Formula & Symmetry & Case & Theory & Average volume per atom [Å3/atom] & lab value \\
\hline
NaZnSb & P4/nmm & at p = 3 GPa & PET-MAD-S 1.6 (machine-learned potential) & 22 & NaZnSb (P4/nmm) at ambient pressure: volume 24.61 Å³/atom (diffraction) \\
rutile OsO$_{2}$ & - & biaxially strained by +1% in the (001) plane & PET-OMAD-S (machine-learned potential) & 11 & unstrained OsO2 (P42/mnm): volume 10.75 Å³/atom (diffraction) \\
alpha-Ti & P63/mmc & at 5 GPa & GFN1-xTB (tight binding) & 18 & Ti (P63/mmc) at ambient pressure: volume 17.64 Å³/atom (diffraction) \\
CdHgSe$_{2}$ & P$\bar{4}$m2 & - & PBE & 30 & - \\
Pt & Fm-3m & at 1.5 GPa & PBEsol & 15 & Pt (Fm-3m) at ambient pressure: volume 15.08 Å³/atom (diffraction) \\
CaZn$_{2}$P$_{2}$ & P$\bar{3}$m1 & - & PBEsol & 19 & volume 19.31 Å³/atom (diffraction) \\
rutile SnO$_{2}$ & P4$_{2}$/mnm & biaxially strained by -1.6% in the (001) plane & PBEsol & 12 & unstrained SnO2 (P42/mnm): volume 11.91 Å³/atom (diffraction) \\
Ga2Se3 & R-3c & - & PET-OMAD-S (machine-learned potential) & 21 & Ga2Se3 (Cc): volume 24.56 Å³/atom (diffraction) \\
cubic SrF$_{2}$ & - & - & MS2 & 16 & volume 16.26 Å³/atom (diffraction) \\
MoRuCo2 & P4/mmm & - & r²SCAN & 12 & - \\
HgZnS$_{2}$ & R3m & - & LDA & 21 & - \\
SiSn & Imm2 & - & PBEsol & 28 & - \\
SrCaO$_{2}$ & P4/mmm & - & rigid-ion Morse (force field) & 15 & - \\
γ-TiAl & P4/mmm & at 6 GPa & LDA & 15 & - \\
VNb$_{2}$CN$_{2}$ & I4/mmm & - & r²SCAN+D3(BJ)+SOC & 10 & - \\
berndtite (SnS$_{2}$) & P$\bar{3}$m1 & - & PET-OMat-S+D3(BJ) (machine-learned potential) & 23 & - \\
AlBN$_{2}$ & P3m1 & uniaxial strain ∥ [1$\bar{1}$00]: -1.5% & PBE & 8 & - \\
B2 PdCu & Pm$\bar{3}$m & at p = 10 GPa & PBEsol & 12 & PdCu (Pm-3m) at ambient pressure: volume 13.34 Å³/atom (diffraction) \\
NaCl-type ScS & - & - & PBE & 18 & volume 17.23 Å³/atom (diffraction) \\
RhAl & P3m1 & - & PBE & 15 & - \\
Hf2TaWN2 & P4mm & - & PET-OMat-S (machine-learned potential) & 14 & - \\
zinc-blende CdSe & - & at p = 1 GPa & PBEsol & 28 & CdSe (P63mc) at ambient pressure: volume 28.05 Å³/atom (diffraction) \\
rock-salt YBi & - & - & PET-OMAD-S (machine-learned potential) & 30 & - \\
hexagonal WC & P$\bar{6}$m2 & - & MACE-MPA-0 (machine-learned potential) & 10 & volume 10.38 Å³/atom (diffraction) \\